Sr$_2$GdRuO$_6$ (P2$_1$/c), 600 K; DFT-r2SCAN; cutoff frequency for 50% of the phonon heat transport in 100 nm grains 62 cm^-1; cutoff frequency for 90% of the phonon heat transport in 100 nm grains 198 cm^-1
CaMoO4 (C2/m); DFT-r2SCAN; atomic volume 17 Å^3/atom [measured: CaMoO4 (I41/a): volume 12.98 Å³/atom (diffraction)]
ZrSe$_5$ (Cmcm), holes; r2SCAN with spin–orbit coupling (remark: The undoped crystal's own electrons and holes change the coefficient by 10 μV/K or more up to 10¹⁸ per cm³ at 300 K, up to 10¹⁹ at 600 K and up to 10²⁰ at 900 K, and the second set's often at heavier doping and lower temperature too. Those values, of which some even have their sign reversed, hang on the gap, and on giving electrons and holes the same relaxation time. r2SCAN usually makes a gap too narrow. HSE06 gives these bands a gap of 0.19 eV); max. power factor/τ (T = 300 K) 13 ×10¹⁰ W/(m K² s); max. power factor/τ (T = 600 K) 25 ×10¹⁰ W/(m K² s); max. power factor/τ (T = 900 K) 43 ×10¹⁰ W/(m K² s)
Mg$_2$MnO$_2$(BO$_3$) (Pbam); r2SCAN+U and HSE06; electronic dielectric constant 3.45; ε$_0$ − ε$_∞$ 5.44; refractive index n 1.86; Δn 0.192; below-gap reflectance 0.090; electronic polarizability volume 9.16 Å³ per formula unit [measured: refractive index 1.82 (fredrikssonite, at 589 nm, least principal value)]